Calculated properties

AlGeTe₂ (R-3m, No. 166) was studied in r²SCAN, where its lowest q = 0 optical phonon frequency ν_opt (minus sign if imaginary) equals 37.17 1/cm.

Pt₅In (P-62m, No. 189) (ε_biax = -0.8% in the (0001) plane) was studied in r²SCAN, where its lowest q = 0 optical phonon frequency ν_opt (minus sign if imaginary) equals 49.45 1/cm.

Within vdW-DF3-opt2, CsRbH₂Br₄ (I422, No. 97) is found to have a computed lowest direct bandgap of 4.385 eV.

Experimentally, unstrained LaNi2P2 (I4/mmm) has a resistivity of 152 μΩ cm (polycrystal, 300 K, four-probe ac). LaNi₂P₂ (I4/mmm, No. 139) (ε_biax = -1% in the (001) plane) was studied in GGA-PBEsol, where its resistivity ρ at 300 K equals 23 μΩ cm.